Ni4CoFe5 (P2/m), +1% biaxial strain in the (001) plane by PBEsol → lattice parameter a 4.357 Å, lattice parameter b 2.485 Å, lattice constant c 10.18 Å, crystallographic density Dx 8.728 g/cm^3, mean nearest-neighbour distance 2.468 Å, shortest Ni–neighbor distance in the first coordination shell 2.468 Å
Sn2Cd3Pt3 (Pm) by PBEsol → lattice parameter a 5.710 Å, lattice parameter b 4.300 Å, lattice constant c 6.257 Å, crystallographic density Dx 12.55 g/cm^3, mean nearest-neighbour distance 2.711 Å, lattice angle β of the conventional cell 92.52 degrees
tetragonal Ru2Sr3O7 by PBE → lattice parameter a 3.971 Å, lattice constant c 20.47 Å, crystallographic density Dx 5.934 g/cm^3, mean nearest-neighbour distance 2.138 Å, shortest O–neighbor distance in the first coordination shell 1.986 Å, maximum first-shell bond length around oxygen 2.009 Å [expt.: a = 3.89, c = 20.552 Å (diffraction)]
AlSc3N4 (C2/m), at 6 GPa by r2SCAN → lattice parameter a 10.22 Å, lattice parameter b 3.087 Å, lattice constant c 5.366 Å, crystallographic density Dx 4.334 g/cm^3, mean nearest-neighbour distance 2.148 Å, average Al-site bond length (6 nearest neighbors) 2.122 Å
SnSi5C6 (R3), -1.5% uniaxial strain along [1-100] by PBE → lattice parameter a 5.447 Å, lattice constant c 15.66 Å, crystallographic density Dx 4.064 g/cm^3, mean nearest-neighbour distance 1.909 Å, shortest Si–neighbor distance in the first coordination shell 1.863 Å, maximum first-shell bond length around silicon 1.979 Å
V2Te3 (R-3), +2% biaxial strain in the (0001) plane by PBE → lattice parameter a 6.992 Å, lattice constant c 18.13 Å, crystallographic density Dx 6.293 g/cm^3, mean nearest-neighbour distance 2.768 Å, shortest V–neighbor distance in the first coordination shell 2.765 Å, maximum first-shell bond length around vanadium 3.050 Å
TiSiC2 (P3m1), -1% uniaxial strain along [0001] by PBEsol → lattice parameter a 3.250 Å, lattice constant c 5.006 Å, crystallographic density Dx 3.625 g/cm^3, mean nearest-neighbour distance 1.911 Å, shortest C–neighbor distance in the first coordination shell 1.877 Å, maximum first-shell bond length around carbon 2.107 Å
BiSb3Se2Te4 (Pm) by PBE+D3(BJ) → lattice parameter a 7.319 Å, lattice parameter b 4.221 Å, lattice constant c 10.06 Å, crystallographic density Dx 6.847 g/cm^3, mean nearest-neighbour distance 2.948 Å, lattice angle β of the conventional cell 104.0 degrees